r²SCAN predicts that Dy2Mn2O7 in Fd-3m has a formation energy of -2.97 eV atom⁻¹.
r²SCAN gives triclinic LiMg3Mn3Ti7N14 in No. 1 a magnetization M of 0.00 Bohr magnetons per atom.
r²SCAN predicts that a tetragonal NaCu4Cd2Ga5(2 0 1) slab in No. 127 has a work function φ of 3.79 eV.
G0W0 with spin-orbit coupling gives trigonal ScAl3Te6 in No. 163 a computed band gap of 2.57 eV.
r²SCAN gives CrHf2N4 in P63/mmc a ρ of 9.59 g/cm3, a signed distance to the hull of all other phases (positive above) of 115 meV/atom, an E_coh of 6.43 eV atom⁻¹ and a density of states at the Fermi level of 0.20 per eV per atom.
r²SCAN predicts that triclinic Cu7CoW8O32 in No. 1 has a ρ of 7.79 g/cm3, a signed distance to the hull of all other phases (positive above) of 13 meV/atom and an E_coh of 5.70 eV atom⁻¹.
the study of a defect in DD-RSH-CAM (with r²SCAN's lattice and size correction) gives an oxygen vacancy (V_O) in orthorhombic CaHfO3 an anion vacancy donor level below the conduction band minimum (DD-RSH-CAM) of 2.19 eV and a distance of the deepest charge transition level from the closer band edge, calculated with DD-RSH-CAM of 3.14 eV.
r²SCAN gives cubic Ti3Re4Si in No. 229 a formation energy of -0.41 eV atom⁻¹.
HSE06 gives tetragonal LiGaBr4 in No. 82 a computed Eg (direct) of 5.03 eV and a computed E_gap with SO coupling of 4.88 eV.
r²SCAN predicts that triclinic KBa7Sr7Gd(O2)16 in No. 1 has a formation energy of -2.05 eV atom⁻¹.
r²SCAN+rVV10 predicts that tetragonal NaTaO3 in P4/mbm has a formation energy of -2.94 eV atom⁻¹. Measurements on NaTaO3 (orthorhombic perovskite, Pnma) find a formation enthalpy of -1378 kJ/mol (powder, 298 K, oxide melt solution calorimetry with thermochemical cycle).
r²SCAN gives a 4H-GaAs(11-20) slab an ionization energy of 5.28 eV. Experiment gives GaAs (phase not stated) an ionisation energy of 5.47 eV (photothreshold).
a fit to the RPA's screening (on r²SCAN's bands) predicts that trigonal CsSnIO6 in No. 149 has a reciprocal screening length of 1.31 Å⁻¹.
r²SCAN+rVV10 predicts that monoclinic ScSbSe3 in No. 14 has a formation energy of -1.07 eV atom⁻¹.
r²SCAN predicts that a dilute Cu solute in W5Si3 in P4/nmm has a copper heat of solution of 0.92 eV, a Cu solution enthalpy at saturation of 0.92 eV and a change in supercell volume due to one Cu atom of -3.1 Å³.
r²SCAN+U predicts that monoclinic Sr2CaCrO6 in No. 14 has an atomic volume of 13.0 Å3/atom.